Simulation summary

When cubic thallium cerium fluoride (Tl3CeF6) (space group Fm-3m, cubic) is calculated with DFT-HSE06, the maximum atom-resolved spin moment is 0.906 μB.
We ran DFT-PBE on CrMnV$_2$O$_8$ (space group C2/m) (-1% (001) biaxial strain) and found that its net magnetization is 0.58 μB per atom.
We ran PET-OMat-S (machine-learned potential) on Co$_2$PtPd (space group Cmmm) and found that its volume per atom is 13.4 Å^3/atom.
Experimentally, Pd2Si (P-62m) at ambient pressure has a volume of 13.94 Å³/atom (diffraction). When palladium silicide (space group P6$_3$/mmc) (pressure: 20 GPa) is calculated with DFT-r2SCAN, the volume per atom is 13.0 Å^3/atom.
We ran DFT (LDA) on Si$_2$GeC (space group Cm) and found that its density of electronic states g(E) within roughly 0.2 eV on either side of the Fermi level is 0.104 states/eV per atom.
We ran DFT-PBEsol on Ba$_2$LaNbO$_6$ (space group C2/m) (-0.8% (010) biaxial strain) and found that its electron effective mass m* is 0.78 m₀.
When CaBiI (space group Fmmm) (at 4 GPa) is calculated with DFT-PBE (remark: doubtful), the density of electronic states g(E) within roughly 0.2 eV on either side of the Fermi level is 0.203 states/eV per atom.
We ran LAK on Zr3GeO8 (space group P-43m) (remark: without LO-TO splitting) and found that its highest phonon wavenumber at q = 0 (without LO–TO splitting) is 763 1/cm.
When Zr3Co3GeSi2 (space group P-6) is calculated with SevenNet-l3i5 (machine-learned potential), the G$_{VRH}$ is 58.16 GPa, the VRH Young's modulus is 156.2 GPa, the elastic constant C$_{11}$ is 219.8 GPa, the elastic constant C$_{12}$ is 120.8 GPa, the elastic constant C$_{13}$ is 143.2 GPa and the elastic constant C$_{33}$ is 242.4 GPa.
We ran DFT-PBE on calcium titanate (space group R3m) (remark: without LO-TO splitting) and found that its highest phonon wavenumber at q = 0 (without LO–TO splitting) is 615 1/cm.
When InAlSe$_3$ (space group R$\bar{3}$c) is calculated with MACE-MPA-0 (machine-learned potential), the volume per atom is 23.5 Å^3/atom.
When Pb4Sn3Se7 (space group R-3m) (+1% biaxial strain in the (0001) plane) is calculated with MACE-MPA-0 (machine-learned potential), the volume per atom is 29.3 Å^3/atom.